First-principles data

| compound | space group | functional | remark | cell volume per atom [Å3/atom] | measured |
|---|---|---|---|---|---|
| Mg4AgAu5InHg | P2/m | PBEsol | - | 17.9 | - |
| GeC | P42/mnm | HSE06 | - | 12.4 | - |
| Hf2PtS3Se3 | Cm | MACE-MPA-0+D3(BJ) (machine-learned potential) | - | 21.7 | - |
| KNaCd2Sb2 | P-3m1 | HSE06 | - | 30.7 | - |
| ordered GaP0.25Sb0.75 | P-43m | rMS-RPBEl | - | 26.8 | - |
| KRhSe2 | P-3m1 | PET-MAD-S 1.6 (machine-learned potential) | - | 23.0 | - |
| Ti4NiZn | P4/mmm | SG4 | - | 14.9 | - |
| LaAu4 | I4/mmm | r2SCAN | - | 21.7 | - |
| PdNi2Si4 | R-3m | PBEsol | - | 13.5 | - |
| LaPt4Ga6 | P-6m2 | OFR2 | - | 17.0 | - |
| Cs2TlVSe4 | I-42m | r2SCAN+D3(BJ) | - | 34.9 | - |
| AlCu | P21/m | EAM (force field) | doubtful: it relaxed to a cell whose proportions differ from the given one's by over 8% | 12.7 | AlCu (C2/m): volume 14.03 Å³/atom (diffraction) |
| Ba2La4Sb3O2 | I4/mmm | MACE-MPA-0 (machine-learned potential) | - | 30.8 | - |
| Nb3Zr3GeSi2 | P-62m | PBEsol | - | 17.9 | - |
| TiNiCuAl | Imm2 | BEEF-vdW | - | 13.3 | - |
| CdZn2Se3 | P21/m | r2SCAN+D4 | - | 23.6 | - |
| Ca2AgGaSe4 | I-42m | HSE06 | - | 30.3 | - |
| RaCoO6At | P312 | PBEsol | - | 15.5 | - |
| Rh4P4Se3S | R3 | HSE06 | - | 15.8 | - |
| ZrTa2WC4 | R3m | PBEsol | - | 11.1 | - |
| ScMnGe | Pnma | HSE06 | not the ground state | 18.2 | - |
| Pb2ZnSnTe4 | P4/mmm | PBEsol | - | 30.5 | - |
| InSnSb | F-43m | PBEsol | - | 31.2 | - |
| Y2PdAs2 | P63mc | PBEsol | - | 21.2 | - |